Simulation summary

Ba₂HfRuO₆ [#225] (uniaxial strain ε = +1.5% along [001]) was studied in DFT-PBEsol, where its total magnetic moment per atom equals 0.20 μ_B/atom. Within WC, SrPbRu₂O₆ [#121] ((110) biaxial strain, ε = -2%) is found to have a total magnetic moment per atom of 0.21 μ_B/atom. Within vdW-DF-cx, KNaNiF4 [I4mm] is found to have a total magnetic moment per atom of 0.29 μ_B/atom. dicobalt boride [#140] (ε_biax = +3% in the (001) plane, all other strains zero) was studied in DFT (LDA) (remark: doubtful), where its total magnetic moment per atom equals 0.51 μ_B/atom. Measurements on unstrained Co2B (Al2Cu type, I4/mcm) find a saturation moment per atom of 0.507 μB (bulk magnetic measurements). Ta2CrN3 [Immm] was studied in WC, where its total magnetic moment per atom equals 0.44 μ_B/atom. Within DFT-PBEsol, MnVAsSb [P3m1] is found to have a total magnetic moment per atom of 0.89 μ_B/atom. Fe₅B₂Si [#140] (ε_biax = -2.4% in the (001) plane, all other strains zero) was studied in DFT (LDA), where its total magnetic moment per atom equals 0.94 μ_B/atom. In experiments on unstrained Fe5B2Si (tetragonal Cr5B3-type, I4/mcm), the saturation moment per atom is 1.169 μB (powder, 10 K, M(H) magnetisation). Within revPBE, BaMnSe₂ [#166] (under 6 GPa pressure) is found to have a total magnetic moment per atom of 1.25 μ_B/atom. Heusler FeCo₂In [#225] (uniaxial strain ε = +1% along [111]) was studied in DFT-PBEsol, where its total magnetic moment per atom equals 1.27 μ_B/atom. Within DFT-PBE, Zr₂FeAl [#57] is found to have a total magnetic moment per atom of 0.00 μ_B/atom. RhCu [#187] ((0001) biaxial strain, ε = -1%) was studied in DFT-PBEsol (remark: doubtful), where its total magnetic moment per atom equals 0.00 μ_B/atom. WFe2Al [Fm-3m] was studied in DFT-PBE (remark: not the ground state), where its total magnetic moment per atom equals 0.22 μ_B/atom. GdLaCo₁₀ [#47] was studied in PBE+U, where its total magnetic moment per atom equals 0.59 μ_B/atom. Sr₃Mn₆Si₂ [#121] was studied in DFT-PBE, where its total magnetic moment per atom equals 0.00 μ_B/atom. Mn₂BiCl [#156] (under 1.5 GPa pressure) was studied in DFT-r2SCAN, where its total magnetic moment per atom equals 0.00 μ_B/atom. low-temperature phase MnBi [P63/mmc] was studied in rSCAN, where its total magnetic moment per atom equals 1.97 μ_B/atom. In the lab, it shows a saturation moment per atom of 1.98 μB (NiAs type, annealed above 200 C).